Calculations on a β-silicon nitride(0001) slab (5.8 Å slab) with HSE06@PBE yield a calculated band-gap energy of 3.68 eV. When bulk Si3N4 (amorphous) is measured, the band gap is 5.0 eV (stoichiometric).
With PBE0@PBE, we obtain for Ba2LaSbO6 in C2/m a calculated band-gap energy of 6.58 eV.
Calculations on CsLaS2 in R-3m with DFT-HSE06 yield a calculated band-gap energy of 3.34 eV.
Calculations on the (100) surface of monoclinic GaAlO3 in C2/m (11.8 Å film) with HSE06@PBE yield a calculated band-gap energy of 5.08 eV. As measured, GaAlO3 (alloy, R-3c) has a band gap of 6.45 eV (film, XPS energy-loss onset).